Computed values

Compound, Space group, Case, Theory, Remark, Result, experiment
PbBiSbTe4, I-4m2, -, DFT-r2SCAN, -, a-axis length 6.294 angstrom; cell length c 12.69 angstrom; mass density 6.925 g/cc; average nearest-neighbor distance 3.106 angstrom; shortest Te–X distance (X in the first shell) 3.082 angstrom; maximum first-shell bond length around tellurium 3.232 angstrom, -
bismuth(III) selenide, -, sheet, DFT-PBEsol, -, enthalpy of formation -0.35 eV/atom, -
Ti4NbN5, C2/m, "+2% biaxial strain in the (010) plane, other dimensions held", DFT-PBEsol, -, DOS near EF (about ±0.2 eV) 0.440 states/eV per atom; strain energy Es 16.10 meV/atom; half-trace of the in-plane stress tensor (compression negative) 13.17 GPa, -
AlBN2, P-6m2, -, GW (G0W0@PBE), -, calculated VBM–CBM gap 4.08 eV, -
ordered Si0.5Ge2.5P4, Pm, -, PET-OMat-S (machine-learned potential), without LO-TO splitting, highest optical phonon frequency at Γ 485 cm-1, -
CaCl2-type calcium bromide, Pnnm, +2.4% biaxial strain in the (100) plane, MACE-MPA-0 (machine-learned potential), doubtful, strain energy Es 3.497 meV/atom; half-trace of the in-plane stress tensor (compression negative) 0.665 GPa, -
Sr2HfNbO6, P4/mmm, -, MACE-MPA-0 (machine-learned potential), -, enthalpy of formation -3.20 eV/atom, -
CaNaO2, P4/mmm, -, SevenNet-0 (machine-learned potential), -, Hill-averaged shear modulus GH 33.67 GPa; polycrystalline Young's modulus (Hill) 87.35 GPa; C11 116.9 GPa; C12 56.50 GPa; C13 38.45 GPa; C33 145.1 GPa, -
MgSiN2, R3m, on the lattice of MgGeN2, MACE-MPA-0 (machine-learned potential), -, B0 85 GPa, unstrained MgSiN2 (Pna21): bulk modulus = 184 GPa (powder)
Ga3PAs2, P3m1, at 2 GPa, DFT (LDA), -, hole effective mass (harmonic mean over directions) 0.114 m_0, -
GeScSb3S7, P3m1, -3% uniaxial strain along [0001], DFT-HSE06, doubtful: it includes the strain energy of another functional's geometry, strain energy Es 6.590 meV/atom, -
alpha-MnS, Fm-3m, on the lattice of MnSe, DFT (LDA), -, average nearest-neighbor distance 2.559 angstrom; avg. NN distance at the S site (6 neighbors) 2.559 angstrom, -
Y3NiAlS7, P63, no spin, DFT-r2SCAN, doubtful: it includes the strain energy of another functional's geometry, energy with respect to the ferromagnetically initialized state 643.0 meV per Ni atom, -
TiRhCu2Al8, P422, -, SevenNet-0 (machine-learned potential), doubtful: it relaxed to a cell whose proportions differ from the given one's by over 8%, volume per atom 15.7 Å³/atom, -
BaSrOSe, P4/mmm, at 6 GPa, DFT-PBE, -, volume per atom 24.9 Å³/atom, -
Cu2O, Pn-3m, +2.4% biaxial strain in the (110) plane, rigid-ion Morse (force field), -, strain energy Es 3.559 meV/atom; half-trace of the in-plane stress tensor (compression negative) 1.931 GPa, -
YAgCr2O6, Pmn21, -, PBE+U, -, a-axis length 7.571 angstrom; unit-cell edge length b 5.534 angstrom; cell length c 5.338 angstrom, -
CsCl-type ZnAu, -, -, PET-OMat-S (machine-learned potential), -, enthalpy of formation -0.22 eV/atom, formation enthalpy = -0.239 eV/atom (298 K)
In2GeSiO7, Cm, +1.2% biaxial strain in the (001) plane, DFT-PBE, -, maximum first-shell bond length around germanium 1.772 angstrom; lattice strain perpendicular to the (001) planes -1.250 %, -
Zr5SiN8, F-43m, -, DFT-PBE, -, effective mass of electrons 0.27 m_0, -
Li3Co2NiO6, C2/m, -0.8% biaxial strain in the (001) plane, DFT (LDA), -, net magnetization 0.08 Bohr magnetons per atom, -
HfFe2AlSb, P4mm, -, DFT-PBE, -, DOS near EF (about ±0.4 eV) 0.842 states/eV per atom; maximum spin magnetic moment on a single atom 2.339 Bohr magnetons, -
GaAlS3, R32, -, MACE-MPA-0+D3(BJ) (machine-learned potential), -, volume per atom 17.6 Å³/atom, -
hexagonal GST-147, -, -1% biaxial strain in the (0001) plane, GLLB-SC, -, calculated direct band gap 0.445 eV, -
Ge5C7, Pmm2, -, AM05, doubtful: it includes the strain energy of another functional's geometry, enthalpy of formation 0.86 eV/atom, -
SnSi7C8, P3m1, +1.2% biaxial strain in the (0001) plane, DFT-PBEsol, -, calculated direct band gap 2.470 eV, -
Sr2ZnN2, I4/mmm, +2% biaxial strain in the (001) plane, DFT-PBEsol, -, lowest zone-center optical phonon frequency (negative if imaginary) 109.9 cm-1, -
W2MoSi6, C222, "+1.5% biaxial strain in the (100) plane, other dimensions held", DFT (LDA), -, calculated VBM–CBM gap 0.00 eV, -
alpha-molybdenum disilicide, I4/mmm, at 12 GPa, DFT-PBEsol, -, DOS near EF (about ±0.2 eV) 0.086 states/eV per atom, -
L12 PdCu3, Pm-3m, -1% biaxial strain in the (001) plane, DFT (LDA), -, volume per atom 11.7 Å³/atom, unstrained PdCu3 (Pm-3m): volume = 12.56 Å³/atom (diffraction)
ordered CaSn0.5Ge0.5F4, P4mm, -, DFT (LDA), doubtful: it includes the strain energy of another functional's geometry, enthalpy of formation -3.20 eV/atom, -
PtCoO2 delafossite, -, -2.25% biaxial strain in the (0001) plane, DFT (LDA), -, calculated VBM–CBM gap 0.00 eV, "unstrained PtCoO2 (delafossite 3R, R-3m): band gap = 0 eV (metallic, no gap)"